{"compound": "trigonal C₄Cr₃Ti₃", "space_group": "P3m1", "method": "r²SCAN", "remark": "doubtful", "volume [Å³/atom]": 12}
{"compound": "monoclinic Ni₃Pd", "space_group": "C2/m", "system": "spins ferromagnetic", "method": "HISS", "net moment [μB/atom]": 0.7, "experimental value": "Ni0.75Pd0.25 (alloy, Fm-3m): saturation moment per atom 0.59 μB"}
{"compound": "tetragonal Cl₅CuFr₂", "space_group": "P4/mmm", "system": "-0.75% biaxial strain in the (001) plane", "method": "GGA-PBEsol", "volume [Å³/atom]": 32}
{"compound": "rhombohedral CuPd₂Sn₃", "space_group": "R3̄c", "method": "WC", "density of states within about 0.4 eV of the Fermi level [states/eV per atom]": 0.455}
{"compound": "MgMo5S8", "space_group": "F-43m", "system": "on the lattice of MgMo5Se8", "method": "HSE", "calculated band gap [eV]": 0.8}
{"compound": "orthorhombic GePdTi", "space_group": "Pnma", "system": "+0.5% uniaxial strain along [001]", "method": "r²SCAN", "longest distance from Ti to its first shell of neighbours [Å]": 3.404, "mean transverse strain [%]": -0.162}
{"compound": "Cd2Zn2S3Te", "space_group": "R3m", "method": "HLE16", "mean electron mass [m_e]": 0.23}
{"compound": "SrY2Se4", "space_group": "P2/m", "method": "TASK", "mean electron mass [m_e]": 0.48}
{"compound": "monoclinic AsNa₂O₄Y", "space_group": "P2/m", "method": "MACE-MPA-0 (machine-learned potential)", "shear modulus (Hill average) [GPa]": 51.89, "Young's modulus (Hill average) [GPa]": 129.9, "Poisson's ratio (Hill average)": 0.252, "longitudinal speed of sound in a polycrystal [km/s]": 6.096, "transverse speed of sound in a polycrystal [km/s]": 3.511, "elastic Debye temperature [K]": 487.5}
{"compound": "Ni2CoAl3", "space_group": "P4/mmm", "system": "on the lattice of Pt2CoAl3", "method": "HSE", "density of states within about 0.2 eV of the Fermi level [states/eV per atom]": 0.233}
{"compound": "tetragonal RuTa", "system": "-0.75% uniaxial strain along [001]", "method": "GGA-PBEsol", "calculated band gap [eV]": 0.0}
{"compound": "orthorhombic BePb₂Se₄Zn", "space_group": "Pmmm", "method": "HSE", "density of states within about 0.2 eV of the Fermi level [states/eV per atom]": 0.168}
{"compound": "orthorhombic Ge₃SeSn₂Te₄", "space_group": "Imm2", "system": "+1% biaxial strain in the (001) plane", "method": "SevenNet-l3i5 (machine-learned potential)", "energy relative to the unstrained cell [meV/atom]": 1.457, "mean in-plane stress, positive in tension [GPa]": 0.791}
{"compound": "tetragonal Br₄OW", "space_group": "I4", "system": "-2.25% biaxial strain in the (001) plane, other dimensions held", "method": "HSE", "calculated smallest direct gap [eV]": 1.700}
{"compound": "orthorhombic CClN", "space_group": "Imm2", "method": "rVV10", "hole mass (harmonic mean over directions) [m_e]": 1.485}
{"compound": "hexagonal Ag₃AuInNi", "space_group": "P6̄m2", "method": "PET-OMat-S (machine-learned potential)", "elastic constant C44 [GPa]": 7.79, "Poisson's ratio (Hill average)": 0.416, "longitudinal speed of sound in a polycrystal [km/s]": 3.341, "transverse speed of sound in a polycrystal [km/s]": 1.267, "elastic Debye temperature [K]": 165.0}